First-principles data

We ran r2SCAN+rVV10 on MoNbZrS<sub>5</sub> (Pc, monoclinic) and found that its cell volume per atom is 18.7 Å³ per atom. When V<sub>8</sub>MgCs<sub>2</sub>Si<sub>16</sub>O<sub>46</sub> (P1, triclinic) is calculated with r2SCAN+U+rVV10 (remark: the magnetic order is undecided), the highest magnetic moment on any atom is 1.68 μ_B, the saturation magnetization is 0.00 T, the abs(P(E<sub>F</sub>)) is 0.00 % and the ferromagnetic stabilization energy relative to the lowest competing magnetic order is -15 meV per magnetic atom. When Ir<sub>5</sub>BaB<sub>3</sub> (Fmmm, orthorhombic) is calculated with r2SCAN meta-GGA, the total magnetic moment per atom is 0.00 μ_B/atom. When V<sub>5</sub>MnTe<sub>6</sub> (P-31m, trigonal) is calculated with r2SCAN+rVV10 (remark: the magnetic order is undecided), the highest magnetic moment on any atom is 4.38 μ_B, the saturation magnetization is 0.08 T and the ferromagnetic stabilization energy relative to the lowest competing magnetic order is -132 meV per magnetic atom. We ran r2SCAN meta-GGA on GaAuSiF<sub>6</sub> (P3, trigonal) and found that its total magnetic moment per atom is 0.00 μ_B/atom. We ran r2SCAN meta-GGA on Cr<sub>2</sub>Ge (P-62m, hexagonal) and found that its highest magnetic moment on any atom is 3.32 μ_B, its saturation magnetization is 0.04 T, its abs(P(E<sub>F</sub>)) is 36 % and its ferromagnetic stabilization energy relative to the lowest competing magnetic order is -229.8 meV per magnetic atom. When LiMg2VNi2 (I41/amd) is calculated with r2SCAN meta-GGA, the cell volume per atom is 15.1 Å³ per atom. When CoBiSrSbO<sub>6</sub> (Pbca, orthorhombic) is calculated with r2SCAN+U, the highest magnetic moment on any atom is 2.45 μ_B, the saturation magnetization is 0.00 T and the ferromagnetic stabilization energy relative to the lowest competing magnetic order is -7 meV per magnetic atom. We ran r2SCAN+U on TiAgO<sub>2</sub> (Cmc2<sub>1</sub>, orthorhombic) and found that its ρ is 6.20 g/cm³, its E<sub>compound</sub> − E<sub>competing</sub> phases is 44 meV per atom and its total DOS at the Fermi energy is 0.17 per eV per atom. When rubidium tetrafluoroborate (Pnma, orthorhombic) is calculated with r2SCAN meta-GGA, the cell volume per atom is 15.1 Å³ per atom. Measurements on it find a volume of 15.61 Å³/atom (diffraction). We ran r2SCAN+U on CoZnO<sub>2</sub> (I-42d, tetragonal) and found that its highest magnetic moment on any atom is 2.47 μ_B, its saturation magnetization is 0.00 T and its ferromagnetic stabilization energy relative to the lowest competing magnetic order is -37 meV per magnetic atom. When Mg3Rh2H12 (R3) is calculated with r2SCAN meta-GGA, the ρ is 3.31 g/cm³ and the energy of cohesion is 2.92 eV per atom.